Relaxed structures from a DFT study of Rh on Sb's site in Sb2S3 (Pnma)

They can include metastable forms and reference structures, such as a clean host or a free molecule. Learned potentials proposed many of the starting structures, and made any amorphous part.

A periodic cell (1 Rh, 36 S and 23 Sb atoms, charge +2), relaxed in DD-RSH-CAM:
60
Lattice="0 0 -11.2231 0 -11.4668 0 -11.522 0 0" pbc="T T T"
Sb -7.637 -10.238 -11.14
Sb -3.881 -10.222 -11.138
Rh -0.007 -9.868 -11.07
Sb -5.757 -6.892 -10.457
Sb -9.671 -6.814 -10.543
Sb -1.855 -6.805 -10.531
S -9.633 -1.432 -10.177
S -5.787 -1.411 -10.177
S -1.931 -1.439 -10.174
S -5.76 -9.331 -9.621
S -9.792 -9.151 -9.634
S -1.729 -9.137 -9.624
Sb -7.716 -2.497 -8.926
Sb -3.844 -2.498 -8.921
Sb -0.016 -2.524 -8.924
S -7.607 -6.46 -8.726
S -3.918 -6.457 -8.723
S -11.52 -6.199 -8.725
S -0.006 -0.559 -7.372
S -7.689 -0.544 -7.354
S -3.849 -0.545 -7.353
Sb -11.513 -8.296 -7.35
Sb -7.651 -8.351 -7.088
Sb -3.866 -8.362 -7.083
S -9.596 -3.459 -6.609
S -1.918 -3.459 -6.611
S -5.758 -3.439 -6.597
S -9.543 -7.223 -5.959
S -1.958 -7.232 -5.964
S -5.751 -7.312 -5.829
Sb -9.61 -1.212 -5.654
Sb -5.771 -1.211 -5.618
Sb -1.931 -1.213 -5.648
Sb -11.509 -4.535 -4.863
Sb -7.662 -4.545 -4.857
Sb -3.836 -4.543 -4.857
S -0.031 -9.954 -4.802
S -3.765 -10.081 -4.35
S -7.801 -10.095 -4.321
S -7.677 -2.308 -3.877
S -3.841 -2.305 -3.876
S -0.001 -2.317 -3.865
Sb -9.733 -8.814 -3.512
Sb -1.845 -8.799 -3.518
Sb -5.789 -8.926 -3.104
S -9.585 -5.201 -3.127
S -5.748 -5.209 -3.119
S -1.913 -5.204 -3.127
S -10.519 -10.837 -1.742
S -1.042 -10.828 -1.734
S -5.76 -10.941 -1.64
Sb -9.568 -3.236 -1.583
Sb -5.744 -3.231 -1.59
Sb -1.914 -3.239 -1.584
S -7.773 -8.09 -1.051
S -3.759 -8.077 -1.04
S -0.005 -7.87 -0.832
S -11.496 -4.297 -0.32
S -7.64 -4.305 -0.3
S -3.837 -4.303 -0.3

A periodic cell (1 Rh, 36 S and 23 Sb atoms), relaxed in DD-RSH-CAM:
60
Lattice="0 0 -11.2231 0 -11.4668 0 -11.522 0 0" pbc="T T T"
Sb -7.8 -10.296 -11.217
Sb -3.729 -10.296 -11.215
Sb -9.633 -6.86 -10.598
Sb -1.881 -6.864 -10.59
Sb -5.754 -6.977 -10.477
S -5.788 -1.465 -10.142
S -9.628 -1.43 -10.148
S -1.952 -1.448 -10.141
S -9.826 -9.214 -9.785
S -1.683 -9.209 -9.774
S -5.771 -9.18 -9.438
Sb -7.711 -2.536 -8.911
Sb -3.864 -2.547 -8.899
Sb -0.022 -2.514 -8.89
S -3.769 -6.364 -8.765
S -11.511 -6.276 -8.805
S -7.756 -6.346 -8.774
S -7.695 -0.566 -7.355
S -3.856 -0.57 -7.354
S -0.011 -0.547 -7.346
Sb -7.689 -8.29 -7.238
Sb -3.82 -8.306 -7.219
Sb -11.506 -8.224 -7.198
S -9.608 -3.444 -6.582
S -5.766 -3.448 -6.592
S -1.918 -3.444 -6.588
S -5.751 -7.288 -5.991
S -1.903 -7.175 -5.962
S -9.589 -7.17 -5.95
Sb -9.612 -1.19 -5.622
Sb -5.777 -1.201 -5.623
Sb -1.941 -1.193 -5.62
Sb -11.513 -4.536 -4.851
Sb -7.681 -4.556 -4.847
Sb -3.828 -4.556 -4.844
S -7.754 -10.087 -4.457
S -3.78 -10.092 -4.468
S -0.015 -9.995 -4.533
S -7.679 -2.31 -3.88
S -3.851 -2.306 -3.886
S -0.006 -2.297 -3.864
Sb -9.634 -8.919 -3.268
Sb -1.916 -8.92 -3.273
Sb -5.771 -9.056 -3.208
S -9.594 -5.162 -3.103
S -5.753 -5.195 -3.113
S -1.917 -5.165 -3.103
S -5.746 -10.998 -1.716
S -9.851 -10.771 -1.555
Sb -9.579 -3.169 -1.589
Sb -5.746 -3.207 -1.581
Sb -1.912 -3.175 -1.58
S -1.684 -10.77 -1.547
S -7.651 -8.057 -1.003
S -3.868 -8.051 -0.988
S -0.002 -7.94 -1.029
S -7.667 -4.269 -0.325
S -3.819 -4.275 -0.321
S -11.501 -4.24 -0.332
Rh 0 -9.951 -0.069

A periodic cell (1 Rh, 36 S and 23 Sb atoms, charge -1, net moment 1 μB), relaxed in DD-RSH-CAM:
60
Lattice="0 0 -11.2231 0 -11.4668 0 -11.522 0 0" pbc="T T T"
Sb -1.698 -6.96 -10.652
Sb -9.508 -6.903 -10.623
S -10.486 -0.803 -10.594
Sb -5.596 -7.009 -10.463
S -2.241 -1.474 -10.093
S -5.867 -1.507 -10.039
S -1.509 -9.326 -9.82
S -9.656 -9.231 -9.798
S -5.659 -9.227 -9.447
Sb -0.115 -2.248 -9.065
Sb -7.793 -2.548 -8.876
S -7.623 -6.355 -8.799
S -3.645 -6.436 -8.775
S -11.413 -6.325 -8.836
Sb -4.015 -2.655 -8.828
Sb -7.58 -8.309 -7.278
S -3.946 -0.656 -7.265
S -7.78 -0.606 -7.285
S -0.11 -0.489 -7.252
Sb -3.719 -8.342 -7.206
Sb -11.405 -8.25 -7.2
S -9.687 -3.487 -6.474
S -5.867 -3.491 -6.476
S -1.979 -3.489 -6.501
S -5.647 -7.31 -6.004
S -9.492 -7.154 -6.002
S -1.805 -7.187 -5.972
Sb -9.705 -1.204 -5.586
Sb -2.044 -1.23 -5.563
Sb -5.863 -1.24 -5.517
Sb -7.832 -4.565 -4.768
Sb -3.959 -4.583 -4.775
Sb -0.117 -4.551 -4.798
S -3.674 -10.113 -4.459
S -7.655 -10.029 -4.522
S -11.41 -9.947 -4.541
S -7.766 -2.329 -3.771
S -3.933 -2.331 -3.803
S -0.085 -2.332 -3.761
Sb -9.505 -8.84 -3.304
Sb -5.667 -9.072 -3.225
Sb -1.795 -8.95 -3.228
S -9.687 -5.18 -3.015
S -5.832 -5.221 -3.021
S -2.019 -5.199 -3.027
S -5.678 -11.038 -1.767
S -9.64 -10.754 -1.696
S -1.517 -10.861 -1.586
Sb -9.712 -3.133 -1.584
Sb -5.826 -3.233 -1.512
Sb -2.006 -3.211 -1.524
S -11.415 -7.96 -1.076
S -7.514 -8.071 -1.029
S -3.74 -8.1 -1.024
S -7.773 -4.216 -0.261
S -0.064 -4.236 -0.266
S -3.905 -4.315 -0.232
Sb -7.634 -10.327 -0.064
Rh -11.291 -10.068 -0.126
Sb -3.516 -10.332 -0.009

A periodic cell (1 Rh, 36 S and 23 Sb atoms, charge -2), relaxed in DD-RSH-CAM:
60
Lattice="0 0 -11.2231 0 -11.4668 0 -11.522 0 0" pbc="T T T"
Sb -1.751 -6.958 -10.698
S -10.462 -0.724 -10.744
Sb -9.538 -6.888 -10.642
Sb -5.617 -7.038 -10.517
S -2.319 -1.44 -10.215
S -6.069 -1.532 -10.032
S -1.529 -9.329 -9.865
S -9.701 -9.224 -9.847
S -5.705 -9.231 -9.452
Sb -11.12 -2.317 -9.08
Sb -4.068 -2.603 -9.005
S -11.439 -6.327 -8.863
S -3.662 -6.451 -8.808
S -7.67 -6.368 -8.827
Sb -7.957 -2.783 -8.709
Sb -7.597 -8.319 -7.305
S -7.81 -0.711 -7.286
S -3.932 -0.659 -7.29
Sb -3.74 -8.342 -7.23
Sb -11.425 -8.239 -7.213
S -11.457 -0.56 -7.243
S -1.958 -3.546 -6.456
S -5.808 -3.549 -6.398
S -9.641 -3.51 -6.345
S -5.667 -7.297 -6.044
S -1.828 -7.171 -5.992
S -9.512 -7.146 -6.027
Sb -2.001 -1.272 -5.62
Sb -5.799 -1.273 -5.544
Sb -9.653 -1.19 -5.525
Sb -7.771 -4.584 -4.685
Sb -3.905 -4.567 -4.701
Sb -0.155 -4.566 -4.674
S -7.679 -9.999 -4.559
S -11.438 -9.902 -4.562
S -3.698 -10.101 -4.481
S -3.889 -2.289 -3.777
S -7.685 -2.36 -3.679
S -0.083 -2.318 -3.714
Sb -9.522 -8.785 -3.355
Sb -5.684 -9.079 -3.226
Sb -1.836 -8.911 -3.25
S -9.67 -5.189 -2.956
S -5.777 -5.208 -2.934
S -2 -5.153 -2.914
S -5.719 -11.057 -1.798
S -9.666 -10.704 -1.767
S -1.55 -10.849 -1.634
Sb -9.693 -3.108 -1.587
Sb -5.84 -3.183 -1.459
Sb -2.001 -3.09 -1.357
S -7.531 -8.059 -1.053
S -11.461 -7.92 -1.136
S -3.766 -8.094 -1.046
Rh -11.329 -10.041 -0.194
S -3.899 -4.31 -0.189
S -7.779 -4.205 -0.233
S -0.001 -4.19 -0.208
Sb -7.69 -10.336 -0.094
Sb -3.513 -10.396 -0.013

A periodic cell (1 Rh, 36 S and 23 Sb atoms, charge -3, net moment 1 μB), relaxed in DD-RSH-CAM with forces of up to 0.13 eV/Å left:
60
Lattice="0 0 -11.2231 0 -11.4668 0 -11.522 0 0" pbc="T T T"
S -10.429 -0.817 -10.801
Sb -1.755 -7.032 -10.738
Sb -9.558 -6.917 -10.589
Sb -5.633 -6.976 -10.449
S -2.288 -1.452 -10.211
S -6.04 -1.509 -10.05
S -1.585 -9.366 -9.837
S -9.583 -9.126 -9.569
S -5.735 -9.171 -9.416
Sb -4.059 -2.591 -9.003
Sb -10.997 -2.328 -9.039
S -11.51 -6.299 -8.86
S -3.693 -6.393 -8.808
S -7.622 -6.251 -8.781
Sb -7.921 -2.755 -8.674
Sb -7.637 -8.289 -7.394
Sb -11.45 -8.219 -7.264
S -7.761 -0.683 -7.28
S -3.907 -0.663 -7.294
S -11.362 -0.564 -7.265
Sb -3.769 -8.279 -7.214
S -1.917 -3.531 -6.486
S -9.57 -3.5 -6.35
S -5.789 -3.535 -6.391
S -5.672 -7.264 -6.015
S -1.848 -7.16 -5.96
S -9.568 -7.15 -6.044
Sb -1.966 -1.295 -5.571
Sb -5.741 -1.261 -5.539
Sb -9.604 -1.172 -5.518
Sb -7.773 -4.589 -4.716
Sb -3.898 -4.606 -4.686
Sb -0.186 -4.594 -4.686
S -7.726 -9.992 -4.608
S -3.809 -10.079 -4.541
S -11.494 -9.965 -4.549
S -3.831 -2.285 -3.809
S -0.063 -2.317 -3.761
S -7.654 -2.382 -3.663
Sb -9.575 -8.815 -3.376
Sb -5.763 -9.055 -3.281
Sb -1.915 -8.998 -3.241
S -9.66 -5.204 -2.984
S -5.719 -5.203 -2.928
S -1.979 -5.135 -2.935
S -5.816 -11.025 -1.815
S -9.625 -10.743 -1.803
S -1.771 -10.967 -1.725
Sb -9.694 -3.121 -1.604
Sb -5.819 -3.171 -1.461
Sb -1.962 -3.035 -1.262
S -11.433 -7.991 -1.084
S -3.801 -8.115 -1.044
S -7.602 -8.027 -1.048
S -7.76 -4.188 -0.257
Rh -11.273 -10.126 -0.195
S -3.858 -4.308 -0.192
S -11.518 -4.245 -0.232
Sb -7.713 -10.316 -0.147
Sb -3.528 -10.409 -0.015

A periodic cell (1 Rh, 36 S and 23 Sb atoms, charge -4), relaxed in DD-RSH-CAM:
60
Lattice="0 0 -11.2231 0 -11.4668 0 -11.522 0 0" pbc="T T T"
Sb -9.555 -6.903 -10.762
S -10.49 -0.771 -10.817
Sb -1.777 -7.036 -10.657
Sb -5.639 -7.11 -10.445
S -2.297 -1.444 -10.163
S -9.753 -9.284 -10.083
S -6.039 -1.523 -9.991
S -1.516 -9.412 -9.927
S -5.807 -9.332 -9.537
Sb -11.094 -2.302 -9.071
Sb -4.043 -2.616 -8.976
S -7.83 -6.452 -8.885
S -11.321 -6.427 -8.914
S -3.674 -6.477 -8.809
Sb -7.956 -2.766 -8.697
Sb -10.977 -8.366 -7.302
S -7.77 -0.704 -7.267
S -11.409 -0.545 -7.257
Sb -8.03 -8.323 -7.202
S -3.905 -0.689 -7.247
Sb -3.742 -8.181 -6.9
S -1.918 -3.553 -6.442
S -5.798 -3.549 -6.357
S -9.616 -3.489 -6.324
S -1.924 -7.066 -5.754
S -5.524 -7.046 -5.757
S -9.561 -6.934 -5.827
Sb -9.618 -1.15 -5.555
Sb -5.726 -1.284 -5.465
Sb -2.017 -1.306 -5.537
Sb -3.938 -4.694 -4.719
Sb -7.784 -4.569 -4.654
S -3.736 -10.112 -4.557
S -7.72 -9.968 -4.587
S -11.443 -9.902 -4.604
Sb -0.194 -4.577 -4.647
S -3.85 -2.282 -3.767
S -0.076 -2.317 -3.692
S -7.66 -2.339 -3.638
Sb -1.858 -8.854 -3.388
Sb -5.698 -8.999 -3.327
Sb -9.559 -8.788 -3.322
S -9.651 -5.174 -2.92
S -5.762 -5.195 -2.891
S -1.985 -5.142 -2.871
S -5.692 -11.033 -1.91
S -9.679 -10.763 -1.856
S -1.645 -10.886 -1.759
Sb -9.684 -3.08 -1.576
Sb -5.805 -3.152 -1.454
S -0.025 -7.973 -1.253
Sb -1.978 -3.072 -1.339
S -7.506 -8.092 -1.17
S -3.778 -8.069 -1.032
Rh -11.359 -10.096 -0.327
Sb -7.614 -10.347 -0.167
S -3.879 -4.29 -0.17
S -11.501 -4.191 -0.208
S -7.752 -4.15 -0.22
Sb -3.53 -10.406 -0.107

A periodic cell (1 Rh, 36 S and 23 Sb atoms, charge +1, net moment 1 μB), relaxed in DD-RSH-CAM:
60
Lattice="0 0 -11.2231 0 -11.4668 0 -11.522 0 0" pbc="T T T"
Sb -3.623 -10.305 -11.195
Sb -1.876 -6.895 -10.619
Sb -9.642 -6.816 -10.561
Sb -5.753 -6.945 -10.477
S -9.638 -1.411 -10.154
S -5.827 -1.429 -10.152
S -1.972 -1.452 -10.143
S -9.762 -9.234 -9.809
S -1.629 -9.246 -9.785
S -5.853 -9.234 -9.54
Sb -7.727 -2.519 -8.916
Sb -3.891 -2.523 -8.9
Sb -0.027 -2.5 -8.886
S -7.729 -6.362 -8.754
S -3.8 -6.447 -8.771
S -11.515 -6.329 -8.784
S -7.71 -0.563 -7.343
S -3.873 -0.56 -7.347
S -0.022 -0.54 -7.338
Sb -3.822 -8.359 -7.178
Sb -11.495 -8.282 -7.181
Sb -7.692 -8.317 -7.207
S -5.779 -3.451 -6.589
S -9.622 -3.446 -6.579
S -1.935 -3.448 -6.603
S -5.742 -7.305 -5.971
S -1.911 -7.229 -5.975
S -9.593 -7.183 -5.949
Sb -9.625 -1.194 -5.616
Sb -5.792 -1.207 -5.621
Sb -1.954 -1.208 -5.62
Sb -3.842 -4.553 -4.839
Sb -11.52 -4.537 -4.847
Sb -7.687 -4.545 -4.846
S -7.742 -10.043 -4.472
S -0.004 -10.016 -4.505
S -3.799 -10.123 -4.391
S -7.693 -2.31 -3.868
S -3.854 -2.31 -3.876
S -0.025 -2.303 -3.86
Sb -9.63 -8.863 -3.312
Sb -5.781 -8.983 -3.241
Sb -1.905 -8.915 -3.241
S -9.606 -5.169 -3.106
S -5.765 -5.204 -3.114
S -1.927 -5.189 -3.102
S -5.832 -10.944 -1.698
S -9.788 -10.745 -1.563
Sb -9.589 -3.182 -1.581
Sb -5.755 -3.223 -1.577
Sb -1.926 -3.206 -1.576
S -1.62 -10.779 -1.545
S -7.66 -7.909 -1.095
S -3.84 -8.067 -0.982
S -11.487 -7.936 -1.025
S -11.507 -4.258 -0.315
S -7.675 -4.279 -0.313
S -3.838 -4.293 -0.303
Sb -7.698 -10.113 -0.098
Rh -11.425 -9.958 -0.08

A periodic cell (1 Rh, 36 S and 23 Sb atoms, charge +2), relaxed in DD-RSH-CAM with forces of up to 0.11 eV/Å left:
60
Lattice="0 0 -11.2231 0 -11.4668 0 -11.522 0 0" pbc="T T T"
Sb -3.213 -10.353 -11.154
Sb -1.41 -7.053 -10.608
Sb -5.341 -6.98 -10.48
Sb -9.196 -6.924 -10.527
S -6.656 -0.916 -10.471
S -10.325 -1.082 -10.358
S -2.249 -1.575 -10.045
S -9.255 -9.398 -9.833
S -1.243 -9.432 -9.737
S -5.63 -9.287 -9.59
Sb -8.315 -1.993 -9.09
Sb -0.295 -2.472 -8.881
S -11.149 -6.497 -8.77
S -3.494 -6.528 -8.757
S -7.419 -6.358 -8.741
Sb -4.04 -2.569 -8.583
S -4.234 -0.468 -7.319
S -0.256 -0.538 -7.28
S -8.074 -0.368 -7.252
Sb -3.562 -8.413 -7.153
Sb -7.444 -8.327 -7.186
Sb -11.225 -8.403 -7.109
S -2.354 -3.378 -6.889
S -6.115 -3.462 -6.594
S -9.852 -3.488 -6.522
S -5.466 -7.332 -5.955
S -1.644 -7.341 -5.952
S -9.361 -7.222 -5.905
Sb -9.985 -1.217 -5.553
Sb -6.139 -1.232 -5.561
Sb -2.307 -1.189 -5.622
Sb -8.02 -4.493 -4.981
Sb -4.203 -4.586 -4.747
Sb -0.274 -4.618 -4.703
S -7.436 -9.97 -4.503
S -11.216 -10.063 -4.431
S -3.515 -10.162 -4.341
S -4.116 -2.285 -3.898
S -0.411 -2.31 -3.919
S -7.94 -2.347 -3.792
Sb -9.308 -8.872 -3.258
Sb -5.476 -8.94 -3.246
Sb -1.584 -9.007 -3.128
S -9.939 -5.202 -3.115
S -5.967 -5.244 -3.084
S -2.201 -5.219 -3.034
S -5.579 -10.925 -1.754
Sb -9.886 -3.17 -1.619
Sb -6.016 -3.22 -1.646
S -1.251 -10.925 -1.482
S -9.304 -10.825 -1.531
Sb -2.191 -3.247 -1.47
S -7.338 -7.878 -1.156
S -11.161 -8.118 -0.987
S -3.502 -8.128 -0.965
S -7.978 -4.19 -0.357
S -0.213 -4.27 -0.258
S -4.12 -4.259 -0.239
Sb -7.267 -10.11 -0.145
Rh -10.959 -10.172 -0.016

A periodic cell (36 S and 24 Sb atoms), relaxed in DD-RSH-CAM:
60
Lattice="0 0 -11.2231 0 -11.4668 0 -11.522 0 0" pbc="T T T"
Sb -11.518 -10.272 -11.204
Sb -7.675 -10.281 -11.221
Sb -3.839 -10.278 -11.209
Sb -9.583 -6.917 -10.458
Sb -5.76 -6.915 -10.463
Sb -1.908 -6.903 -10.454
S -9.654 -1.426 -10.11
S -5.804 -1.438 -10.101
S -1.964 -1.43 -10.119
S -9.612 -9.157 -9.469
S -5.755 -9.156 -9.474
S -1.923 -9.154 -9.475
Sb -0.045 -2.526 -8.903
Sb -7.728 -2.511 -8.838
Sb -3.893 -2.514 -8.844
S -7.68 -6.266 -8.718
S -3.836 -6.261 -8.722
S 0 -6.262 -8.717
S -0.033 -0.563 -7.31
S -7.722 -0.536 -7.309
S -3.863 -0.549 -7.308
Sb -11.504 -8.231 -7.169
Sb -7.666 -8.24 -7.168
Sb -3.829 -8.229 -7.174
S -5.787 -3.428 -6.57
S -9.619 -3.439 -6.541
S -1.938 -3.44 -6.542
S -9.582 -7.159 -5.915
S -5.747 -7.164 -5.91
S -1.904 -7.167 -5.91
Sb -9.647 -1.181 -5.585
Sb -5.797 -1.197 -5.573
Sb -1.945 -1.183 -5.583
Sb -3.875 -4.552 -4.792
Sb -7.733 -4.546 -4.812
Sb -0.057 -4.534 -4.85
S -7.708 -10.012 -4.53
S -3.869 -10.017 -4.52
S -0.022 -10.018 -4.52
S -7.701 -2.305 -3.831
S -3.877 -2.302 -3.834
S -0.024 -2.305 -3.842
Sb -9.624 -8.954 -3.258
Sb -5.785 -8.958 -3.269
Sb -1.946 -8.96 -3.252
S -9.62 -5.194 -3.089
S -5.77 -5.196 -3.074
S -1.949 -5.18 -3.081
S -9.602 -10.94 -1.724
S -5.777 -10.934 -1.725
S -1.927 -10.939 -1.723
Sb -9.589 -3.214 -1.569
Sb -5.764 -3.217 -1.554
Sb -1.925 -3.201 -1.55
S -11.52 -8.037 -0.983
S -7.683 -8.034 -0.972
S -3.849 -8.039 -0.976
S -7.681 -4.279 -0.285
S -3.835 -4.267 -0.278
S -0.001 -4.259 -0.285

A periodic cell (1 Rh, 36 S and 23 Sb atoms, charge -3, net moment 1 μB), relaxed in HSE06 with forces of up to 0.11 eV/Å left:
60
Lattice="0 0 -11.2231 0 -11.4668 0 -11.522 0 0" pbc="T T T"
S -10.427 -0.816 -10.8
Sb -1.757 -7.025 -10.743
Sb -9.561 -6.912 -10.588
Sb -5.623 -6.986 -10.44
S -2.297 -1.457 -10.205
S -6.037 -1.515 -10.047
S -1.574 -9.365 -9.854
S -9.585 -9.121 -9.569
S -5.739 -9.179 -9.424
Sb -4.062 -2.597 -8.991
Sb -10.987 -2.326 -9.034
S -11.519 -6.296 -8.861
S -3.688 -6.387 -8.803
S -7.614 -6.253 -8.781
Sb -7.932 -2.746 -8.676
Sb -7.623 -8.292 -7.402
Sb -11.462 -8.212 -7.266
S -7.757 -0.683 -7.276
S -3.912 -0.658 -7.293
S -11.365 -0.565 -7.26
Sb -3.771 -8.287 -7.223
S -1.921 -3.537 -6.485
S -5.792 -3.539 -6.387
S -9.569 -3.5 -6.347
S -9.564 -7.158 -6.062
S -5.661 -7.257 -6.012
S -1.861 -7.159 -5.967
Sb -1.97 -1.306 -5.579
Sb -5.739 -1.268 -5.544
Sb -9.604 -1.177 -5.523
Sb -7.774 -4.579 -4.713
Sb -3.896 -4.59 -4.679
Sb -0.187 -4.595 -4.685
S -7.721 -9.99 -4.603
S -3.807 -10.079 -4.532
S -11.497 -9.967 -4.543
S -3.83 -2.278 -3.806
S -0.068 -2.319 -3.764
S -7.652 -2.378 -3.663
Sb -9.573 -8.815 -3.376
Sb -5.76 -9.054 -3.276
Sb -1.914 -8.992 -3.235
S -9.662 -5.202 -2.988
S -5.721 -5.203 -2.933
S -1.979 -5.134 -2.936
S -5.817 -11.024 -1.816
S -9.632 -10.737 -1.802
S -1.758 -10.96 -1.718
Sb -9.686 -3.125 -1.604
Sb -5.822 -3.172 -1.468
Sb -1.969 -3.04 -1.258
S -11.427 -7.996 -1.072
S -3.803 -8.116 -1.043
S -7.605 -8.029 -1.039
S -7.757 -4.19 -0.26
Sb -7.713 -10.322 -0.152
Rh -11.277 -10.14 -0.194
S -3.866 -4.304 -0.197
S -11.518 -4.238 -0.24
Sb -3.527 -10.4 -0.019

A periodic cell (1 Rh, 36 S and 23 Sb atoms, charge -3, net moment 1 μB), relaxed in DD-RSH-CAM with forces of up to 0.14 eV/Å left:
60
Lattice="0 0 -11.2231 0 -11.4668 0 -11.522 0 0" pbc="T T T"
S -10.514 -0.776 -10.833
Sb -1.805 -7.004 -10.717
Sb -9.571 -6.918 -10.668
Sb -5.664 -7.053 -10.426
S -2.318 -1.458 -10.216
S -6.038 -1.519 -10.045
S -1.544 -9.367 -9.882
S -9.753 -9.263 -9.92
S -5.789 -9.257 -9.442
Sb -4.061 -2.616 -8.999
Sb -11.028 -2.285 -9.039
S -11.443 -6.338 -8.883
S -7.768 -6.394 -8.819
S -3.699 -6.45 -8.791
Sb -7.922 -2.753 -8.68
Sb -7.871 -8.351 -7.284
S -7.746 -0.683 -7.281
S -3.905 -0.677 -7.29
S -11.356 -0.528 -7.27
Sb -11.382 -8.212 -7.197
Sb -3.752 -8.272 -7.085
S -1.888 -3.529 -6.494
S -9.586 -3.478 -6.354
S -5.788 -3.548 -6.381
S -9.585 -7.053 -5.959
S -1.784 -7.144 -5.961
S -5.461 -7.184 -5.813
Sb -1.984 -1.301 -5.572
Sb -5.716 -1.275 -5.509
Sb -9.589 -1.153 -5.539
Sb -7.784 -4.581 -4.718
Sb -3.943 -4.642 -4.712
Sb -0.203 -4.576 -4.677
S -7.714 -9.964 -4.577
S -11.466 -9.916 -4.56
S -3.728 -10.142 -4.51
S -3.832 -2.279 -3.816
S -7.649 -2.376 -3.662
S -0.059 -2.311 -3.736
Sb -5.695 -9.03 -3.314
Sb -1.871 -8.936 -3.271
Sb -9.553 -8.779 -3.324
S -9.642 -5.203 -2.972
S -5.734 -5.205 -2.938
S -1.98 -5.146 -2.925
S -5.745 -11.023 -1.843
S -9.674 -10.718 -1.794
S -1.634 -10.883 -1.669
Sb -9.683 -3.135 -1.61
Sb -5.803 -3.176 -1.454
Sb -1.961 -3.062 -1.284
S -11.518 -7.939 -1.182
S -7.549 -8.053 -1.095
S -3.801 -8.088 -1.01
S -7.741 -4.203 -0.254
Rh -11.344 -10.056 -0.242
S -3.861 -4.33 -0.189
S -11.512 -4.232 -0.225
Sb -7.657 -10.325 -0.127
Sb -3.546 -10.397 -0.017
